First-principles data

Measurements on unstrained MoO3 (α, orthorhombic, Pnma) find a highest zone-centre phonon of 995 cm⁻¹ (powder, Raman-active modes only, Raman scattering).
Task: estimate the rVV10 result for ε-MoO$_{3}$ (+1.5% (001) biaxial strain) (remark: without LO-TO splitting).
Answer: maximum zone-center phonon frequency (no LO-TO splitting) 990 cm-1

Task: estimate the PBEsol result for ordered AlP$_{0.75}$As$_{0.25}$ (P$\bar{4}$m2, #115) (remark: without LO-TO splitting).
Answer: maximum zone-center phonon frequency (no LO-TO splitting) 458 cm-1

Q: What does HSE06 give for GaNbSc (P4/nmm, #129) (remark: without LO-TO splitting)?
A: The maximum zone-center phonon frequency (no LO-TO splitting) is 270 cm-1.

Q: What does rVV10 give for BrIS$_{2}$Ta (P$\bar{1}$, #2) (remark: without LO-TO splitting)?
A: The maximum zone-center phonon frequency (no LO-TO splitting) is 541 cm-1.

Task: estimate the PBEsol result for GaRhRuSc (F$\bar{4}$3m, #216) (remark: without LO-TO splitting).
Answer: maximum zone-center phonon frequency (no LO-TO splitting) 247 cm-1

Q: What does AM05 give for InMgYZn$_{2}$ (I$\bar{4}$m2, #119) (remark: without LO-TO splitting)?
A: The maximum zone-center phonon frequency (no LO-TO splitting) is 286 cm-1.

Task: estimate the rVV10 result for F$_{2}$O (I4$_{1}$/amd, #141) (under 1 GPa pressure) (remark: without LO-TO splitting).
Answer: maximum zone-center phonon frequency (no LO-TO splitting) 918 cm-1

Task: estimate the PET-OMAD-S (machine-learned potential) result for Cl$_{4}$CsInK$_{2}$ (P2/m, #10) (remark: without LO-TO splitting).
Answer: maximum zone-center phonon frequency (no LO-TO splitting) 152 cm-1

Q: What does PET-OMat-S (machine-learned potential) give for AuLi2Zn (F-43m) (remark: without LO-TO splitting)?
A: The maximum zone-center phonon frequency (no LO-TO splitting) is 378 cm-1.

Task: estimate the PBEsol result for ordered Cs$_{0.5}$K$_{0.5}$F (R$\bar{3}$m, #166) (lattice fixed to that of RbKF$_{2}$) (remark: without LO-TO splitting).
Answer: maximum zone-center phonon frequency (no LO-TO splitting) 270 cm-1

In the lab, BaS2 (C2/c) shows a highest zone-centre phonon of 474 cm⁻¹ (nanostructure, Raman).
Task: estimate the AM05 result for BaS$_{2}$ (Immm, #71) (remark: without LO-TO splitting).
Answer: maximum zone-center phonon frequency (no LO-TO splitting) 479 cm-1

Q: What does PBEsol+D3(BJ) give for GaAl3AsSb3 (P3m1) (+1.2% uniaxial strain along [0001]) (remark: without LO-TO splitting)?
A: The maximum zone-center phonon frequency (no LO-TO splitting) is 355 cm-1.